DFT results

Q: What does r2SCAN-L give for PdPtS4 (space group No. 29)?
A: The DOS near EF (about ±0.4 eV) is 0.666 states/eV per atom.

Q: What does HSE06 give for Zr3Pt2NiGe3 (space group No. 156)?
A: The electron effective mass is 0.90 m0.

Task: estimate the r2SCAN result for Mg2NiAg (space group No. 225).
Answer: ρ_calc 5.626 g/cc, average nearest-neighbor distance 2.742 Å, unit-cell parameter a 6.333 Å and mean distance d_avg of the 8 nearest atoms from the Ag site 2.742 Å

Q: What does HSE06 give for SnSbSe2 (space group No. 11) (-1% (001) biaxial strain)?
A: The DOS near EF (about ±0.2 eV) is 0.156 states/eV per atom.

Q: What does PBEsol give for Ge2STe (space group No. 160) (-0.75% (0001) biaxial strain)?
A: The calculated Eg is 0.32 eV.

Q: What does PBEsol give for MoCoGe (space group No. 194) (pressure: 6 GPa)?
A: The DOS near EF (about ±0.2 eV) is 1.087 states/eV per atom and the enthalpy relative to the Pnma phase is 100.2 meV/atom.

Q: What does PBEsol give for Li3Ba2SrAsSb2 (space group No. 38)?
A: The volume per atom is 28.8 Å³/atom.

Task: estimate the PBEsol result for YRh2B2C (space group I4/mmm) (at 5 GPa).
Answer: volume per atom 11.8 Å³/atom

Experiment gives MnPd2Sb (Fm-3m) a saturation moment per atom of 1.1 μB (powder).
Task: estimate the PBEsol result for full-Heusler MnPd2Sb.
Answer: magnetization M 1.07 μB/atom

Q: What does r2SCAN give for CoPtPd2Si5 (space group P3m1)?
A: The volume per atom is 15.2 Å³/atom.

Q: What does LDA give for InZrN2 (space group No. 74)?
A: The DOS near EF (about ±0.4 eV) is 0.295 states/eV per atom.

Task: estimate the r2SCAN-L result for FeSnSi2 (space group No. 63) (at the lattice parameters of FeAlSi2).
Answer: DOS near EF (about ±0.2 eV) 0.388 states/eV per atom

Q: What does r2SCAN give for Zr5Al2Si3 (space group No. 166)?
A: The DOS near EF (about ±0.2 eV) is 0.485 states/eV per atom.

Q: What does PBEsol give for an isolated sheet of SnInBiTe4 (uniaxial ε = +1% along the shortest lattice translation) (remark: doubtful)?
A: The E_vac − E_CBM is 4.91 eV.

Q: What does TPSSh give for Bi3SbSeTe5 (space group No. 160) (pressure: 1 GPa)?
A: The calculated Eg is 0.66 eV.

Task: estimate the PET-OMat-S (machine-learned potential) result for HfSnO4 (space group No. 65).
Answer: volume per atom 12.7 Å³/atom

Q: What does sX-LDA give for CsInBiH (space group No. 156) (+2% (0001) biaxial strain) (remark: doubtful: the gap is so narrow that the bands may be crossed or inverted)?
A: The calculated lowest direct bandgap is 0.045 eV.

Task: estimate the HSE06 result for CoPt7 (space group No. 225) (ε_biax = +2% in the (001) plane, all other strains zero).
Answer: spin polarization near EF -20.92 % and highest spin magnetic moment among all atomic sites 2.550 Bohr magnetons

Task: estimate the r2SCAN result for BaBe2NiB2O6F2 (space group No. 147).
Answer: highest spin magnetic moment among all atomic sites 1.702 Bohr magnetons

Task: estimate the rev-vdW-DF2 result for Mo2Re2SSe7 (space group No. 8) (-0.8% [001] uniaxial strain).
Answer: volume per atom 20.1 Å³/atom

Task: estimate the PBEsol result for Li2SiSe3 (space group No. 9).
Answer: mean distance d_avg of the 4 nearest atoms from the Li site 2.552 Å

Q: What does HSE06 give for Nb2Sn (space group No. 194)?
A: The DOS near EF (about ±0.2 eV) is 0.715 states/eV per atom.

Q: What does PET-OMat-S (machine-learned potential) give for VMoP2 (space group P63/mmc)?
A: The formation enthalpy is -0.77 eV atom⁻¹.

Q: What does rev-vdW-DF2 give for TiNb3CN3 (space group No. 160) (-1.5% (10-10) biaxial strain)?
A: The DOS near EF (about ±0.2 eV) is 0.355 states/eV per atom.

Task: estimate the HSE06 result for Fe3Mn2PdNi6 (space group No. 25) (remark: doubtful: the cell isn't fully relaxed).
Answer: magnetization M 1.91 μB/atom

Q: What does mBEEF give for HfVO4 (space group P-421m)?
A: The highest spin magnetic moment among all atomic sites is 1.089 Bohr magnetons.

Q: What does PBE0 give for Pb3CdTe4 (space group No. 166)?
A: The calculated lowest direct bandgap is 1.710 eV.

Q: What does r2SCAN-L give for Ag2CuAl3 (space group No. 156) (remark: doubtful)?
A: The DOS near EF (about ±0.2 eV) is 0.261 states/eV per atom.

Task: estimate the SevenNet-l3i5 (machine-learned potential) result for Ta6O (space group No. 12).
Answer: K0 160 GPa

Task: estimate the optB88-vdW result for AgIrCu2Al2 (space group No. 42).
Answer: DOS near EF (about ±0.2 eV) 0.310 states/eV per atom

Task: estimate the HSE06 result for Au5Al (space group Pmmn).
Answer: formation enthalpy -0.18 eV atom⁻¹

Q: What does HSE06 give for Be3Zn3Se4Te2 (space group No. 156)?
A: The calculated lowest direct bandgap is 2.006 eV.